- WSeTe (space group #164), ultrathin sheet, 2L: HSE06@PBE theoretical band gap 1.32 eV
- NbPS (space group #71), (001) face, 6.0 Å slab: LDA theoretical band gap 0.00 eV; vs measured: bulk NbPS (Immm): band gap = 0 eV (a metal, no gap)
- In4TeSe2S (space group #8): PBE+D3(BJ) theoretical band gap 0.35 eV
- Ba3B6Ge2O16 (space group #2): HSE06 theoretical band gap 6.24 eV
- Pt-Sn compound PtSn4 (space group #68), (001) face, 9.6 Å slab: rev-vdW-DF2 theoretical band gap 0.00 eV; vs measured: bulk PtSn4 (orthorhombic PtSn4 type, Ccce): band gap = 0 eV (metallic, no gap)
- cesium thallium titanium fluoride (CsTlTiF6) (space group #156): HSE06 theoretical band gap 5.28 eV
- aluminum zirconium oxide (Al2ZrO5) (space group #63): r2SCAN theoretical band gap 5.34 eV
- BP, ultrathin sheet: revPBE+D3(BJ) theoretical band gap 0.92 eV
- rosiaite-type SrSb2O6, (11-20) face, 10.7 Å slab: HSE06 theoretical band gap 3.58 eV; vs measured: bulk SrSb2O6 (P-31m): band gap = 5.0 eV (powder, optical)
- Sc2AlN3 (space group Cmc21): GW (G0W0 from PBE) theoretical band gap 1.99 eV
- α-quartz GeO2 (space group P3121), (0001) surface, 9.6 Å film: HSE06 theoretical band gap 5.13 eV; vs measured: bulk GeO2 (hexagonal, quartz type, P3121): band gap = 6.6 eV
- rock-salt InTe: PW91 theoretical band gap 0.00 eV; vs measured: InTe (tetragonal TlSe-type, I4/mcm): band gap = 0.4 eV (77 K, scanning tunnelling spectroscopy)
- CsCl-type RbI (space group Pm-3m), (110) surface, 15.4 Å film: PBEsol theoretical band gap 3.20 eV; vs measured: bulk RbI (rocksalt, Fm-3m): band gap = 6.1 eV
- Y2AgAuTi4O12 (space group Pm): PBE theoretical band gap 1.45 eV
- tin silicide (SnSi3) (space group #160): HSE06@PBE theoretical band gap 0.69 eV
- LaGa2 (space group P6/mmm): PBEsol theoretical band gap 0.00 eV; vs measured: band gap = 0 eV (a metal, no gap)
- 2H-PbI2 (space group #164), ultrathin sheet, 3L: HSE06@PBE theoretical band gap 2.96 eV; vs measured: bulk PbI2 (P-3m1): band gap = 2.55 eV (a direct gap, at about 4 K, from the exciton series)
- Pt2S2TeSe, sheet: HSE06@PBE theoretical band gap 1.68 eV
- Ga2TeSe (space group P-3m1), sheet, 2 layers: PBE0@PBE theoretical band gap 2.37 eV; vs measured: GaTe0.5Se0.5 (alloy, monoclinic, C2/m): band gap = 1.8 eV (nanostructure, photoluminescence)
- Hf2N2O (space group C2/c), (001) surface, 4.8 Å film: PBE0@PBE theoretical band gap 2.18 eV
- InSe, sheet: PBE0@PBE theoretical band gap 3.16 eV
- Bi4Sb2TeS8, ultrathin sheet: PBEsol theoretical band gap 0.68 eV
- Al10As2Sb3P5 (space group #6): PBE0 theoretical band gap 2.09 eV
- HfSiO4 (space group I41/amd), (110) surface, 9.3 Å film: PBEsol theoretical band gap 4.43 eV; vs measured: bulk HfSiO4 (amorphous): band gap = 6.0 eV